DFT results

CoPt in P2/m
functional: DFT-PBEsol
formation energy: -0.04 eV/atom
expt.: CoPt (P4/mmm): formation enthalpy -25 kJ/mol (thermochemical compilation)

Cu2TlSe2 (1 0 0) in I4/mmm, 3.8 Å thick
functional: DFT-PBEsol
surface energy: 0.36 J/m2

demicheleite-(I) (BiSI), neutral bismuth vacancy, simulation box of 24 atoms
functional: HSE06@PBE
computed widest gap near the Fermi level: 1.016 eV
computed gap between filled and empty levels: 0.539 eV
net spin moment of the cell: 1.001 μB
largest spin moment on one atom: 0.121 μB
expt.: undoped BiSI (Pnma): band gap 1.5 eV (powder, room-temperature diffuse reflectance)

Mn9Cu3CN2 in P-3m1
functional: DFT (r2SCAN)
density of states within about 0.4 eV of the Fermi level: 0.458 states/eV per atom
spin polarisation near the Fermi level: 14.10 %
largest spin moment on one atom: 3.237 μB

AuTlGa in Imma
functional: DFT-PBE
formation energy: -0.07 eV/atom

VMoN2 in P-3m1, neutral molybdenum vacancy, pure-element reservoirs, 36-atom supercell
functional: DFT-PBEsol
formation energy: 1.85 eV

W2MoSi6 (0 0 1) in C222, 19.8 Å thick
functional: WC
work function: 4.22 eV

Ba2MoWO8 in I-4
functional: DFT (r2SCAN)
remark: doubtful: it includes the strain energy of another functional's geometry
energy of mixing from BaWO4 and BaMoO4 in the I41/a structure: 0.132 meV/atom

ScNbO4 in Cmc2_1
functional: DFT-PBE
remark: doubtful
hole mass (harmonic mean over directions): 1.710 m_e

1T-SnS2, two-dimensional (2D) nanosheet, 2-layer slab
functional: PBEsol+D3(BJ)
hole mass (harmonic mean over directions): 1.426 m_e

GeO in P4/nmm, two-dimensional (2D) nanosheet, 1 monolayer
functional: r2SCAN+rVV10
cleavage energy: 0.62 J/m2

Sr3Ta2NbO9 in P-3m1
functional: PW91
remark: doubtful: it includes the strain energy of another functional's geometry
formation energy: -2.94 eV/atom

zinc-blende MgO (1 1 0), 6.5 Å thick
functional: HSE06@PBE
ionization potential: 6.93 eV
expt.: MgO (Fm-3m): ionisation energy 6.7 eV (MIES)

D019 WCo3 in P63/mmc
functional: DFT-PBE
largest spin moment on one atom: 0.377 μB

Hf3C2N (0 1 0) in Immm, 4.6 Å thick
functional: DFT-PBEsol
surface energy: 2.07 J/m2

InAl2P3 (1 0 0) in I-4m2, 7.9 Å thick
functional: DFT-PBEsol
surface energy: 0.88 J/m2